Simulation summary

[PW91] VSSe, sheet, -0.5% biaxial strain in its plane (remark: doubtful: the gap is so narrow that the bands may be crossed or inverted): theoretical band gap = 0.07 eV
[LDA] HfVNb2N4 (hafnium vanadium niobium nitride) (space group P2/m, No. 10), +1.6% (100) biaxial strain: volume = 10.2 Å³/atom
[PBE] ThMn12-type Fe11TiTb (space group Imm2, No. 44): lattice constant a = 4.709 Å, lattice constant b = 8.445 Å, lattice constant c = 8.506 Å
[LAK] TiSi2O6 (space group C222, No. 21): theoretical smallest direct gap = 4.909 eV
[vdW-DF] Ti3Se2Te4 (space group P3m1) (remark: doubtful: it includes the strain energy of another functional's geometry): formation energy = -0.82 eV/atom
[PBEsol] Co2Ni3Si10 (cobalt nickel silicide) (space group R-3m, No. 166), -1.6% (0001) biaxial strain: lattice constant a = 3.713 Å, lattice constant c = 46.92 Å, density = 5.110 g/cm³, mean distance to the nearest neighbour = 2.272 Å, shortest distance from Ni to its first shell of neighbours = 2.274 Å, longest distance from Ni to its first shell of neighbours = 2.408 Å
[PBE] LuAuGe (lutetium gold germanide) (space group P63mc, No. 186), +1.5% [11-20] uniaxial strain: energy relative to the unstrained cell = 1.268 meV/atom, uniaxial stress, positive in tension = 1.408 GPa
[MACE-MPA-0+D3(BJ) (machine-learned potential)] wurtzite MgTe, -0.75% (0001) biaxial strain: lowest optical phonon at the zone centre (negative if imaginary) = 31.37 cm⁻¹
[HSE06@PBE] SnGeSeTe (space group Pmn21, No. 31): theoretical smallest direct gap = 0.936 eV
[HSE06@PBE] Ge2CO2 (space group I-4m2, No. 119): theoretical smallest direct gap = 2.741 eV
[PBE] alpha-LiFeO2-type InLiO2, -1% [001] uniaxial strain (remark: without LO-TO splitting): highest zone-center phonon frequency = 520 cm-1
[HSEsol] anatase TiO2 (space group I41/amd, No. 141), +1% [110] uniaxial strain: theoretical smallest direct gap = 3.836 eV; vs lab value: unstrained TiO2 (anatase, I41/amd): smallest direct gap = 3.98 eV (experiment quoted from earlier work)
[PET-OMat-S (machine-learned potential)] Fe-Co compound FeCo5 (space group P2/m, No. 10), +2.4% shear, axes [010] and [001]: energy relative to the unstrained cell = 1.418 meV/atom, shear stress = 1.684 GPa
[PBE] HfZr2O6 (hafnium zirconium oxide) (space group P-3m1, No. 164), at p = 2 GPa: lattice constant a = 3.600 Å, lattice constant c = 8.820 Å, density = 7.666 g/cm³, mean distance to the nearest neighbour = 2.199 Å
[PBEsol] Sc2InGaO6 (scandium indium gallium oxide) (space group R3, No. 146), +1% (0001) biaxial strain: volume = 11.5 Å³/atom
[PBE] Sn3C2Ge (space group I-4m2), +0.75% uniaxial strain along [110]: mean transverse strain = -0.235 %
[r2SCAN] defect chalcopyrite In2ZnTe4, at p = 3 GPa: theoretical band gap = 1.40 eV; vs lab value: In2ZnTe4 (I-4) at ambient pressure: band gap = 1.4 eV (roughly, a direct gap, at an unstated temperature, by optical absorption)
[LDA] trigonal Te (space group P3121, No. 152), +1.2% [1-100] uniaxial strain: energy relative to the unstrained cell = 0.473 meV/atom, uniaxial stress, positive in tension = 0.391 GPa
[r2SCAN] Pb3ZrTi2O9 (space group Pmm2), +1% biaxial strain in the (100) plane: lattice constant a = 3.949 Å, lattice constant b = 11.95 Å, lattice constant c = 4.365 Å, density = 7.681 g/cm³, mean distance to the nearest neighbour = 2.025 Å, shortest distance from Pb to its first shell of neighbours = 2.486 Å
[HSE06] Hg3Mg3Se2Te4 (space group P3m1, No. 156): theoretical band gap = 0.93 eV
[GLLB-SC] Cd2BeS2Se (space group P3m1, No. 156): hole mass (harmonic mean over directions) = 0.414 m_e
[PET-MAD-S 1.6 (machine-learned potential)] HfZr2TiN4 (hafnium zirconium titanium nitride) (space group Imm2, No. 44): volume = 11.3 Å³/atom
[HSE06@PBE] InTlS2-II, +6.75% shear, axes [0001] and [11-20]: theoretical band gap = 0.90 eV; vs lab value: unstrained InTlS2 (C2/c): band gap = 2.2 eV (indirect)
[PBEsol] B1 InSb: density of states within about 0.2 eV of the Fermi level = 0.623 states/eV per atom, mean Fermi velocity = 10.11 10⁵ m/s